formula & symmetry & case & method & remark & result & measured \\
\hline
CuLi$_4$AsF$_3$ & P6/mmm & +2.4% shear, axes [0001] and [11$\bar{2}$0] & PET-MAD-S 1.6 (machine-learned potential) & - & strain energy per atom 0.180 meV per atom; shear component of the stress tensor 0.191 GPa & - \\
ScCu & Pm-3m & on the lattice of ScAg & SevenNet-0 (machine-learned potential) & - & Hill shear modulus 15.85 GPa; Young's modulus (Voigt–Reuss–Hill average) 42.39 GPa; elastic modulus C$_{11}$ 66.23 GPa; elastic modulus C$_{12}$ 32.06 GPa; elastic modulus C$_{44}$ 15.07 GPa; Poisson's ratio ν$_H$ in the Hill approximation 0.337 & - \\
Mg$_3$SeTe$_2$ & I$\bar{4}$m2 & - & HSE06 & - & calculated band gap 3.04 eV & - \\
In$_2$NAs & R3m & (0001) in-plane biaxial strain of -2% & PBE & - & unit cell dimension a 3.847 Å; c-axis lattice parameter 20.27 Å; crystal density 6.109 g/cm3; avg. NN distance r$_{NN}$ 2.308 Å; shortest N–neighbor distance in the first coordination shell 2.184 Å; longest N–X distance (X = first-shell neighbor) 2.299 Å & - \\
MgH2SO5 & C2/c & - & PBE & doubtful: it includes the strain energy of another functional's geometry & ΔE$_f$ -1.66 eV/atom & formation enthalpy = -1602.1 kJ/mol (kieserite, 298 K) \\
CuGdLaO$_4$ & Cmcm & - & PBEsol & - & volume per atom 13.3 A^3/atom & - \\
Sn$_2$Pb$_2$S$_3$Se & Cm & - & LDA & - & ΔE$_f$ -0.61 eV/atom & - \\
demicheleite-(Cl) (BiSCl) & Pnma & +4.5% uniaxial strain along [001] & PBE+D3(BJ) & - & volume per atom 25.6 A^3/atom & unstrained BiSCl (Pnma): volume = 25.33 Å³/atom (diffraction) \\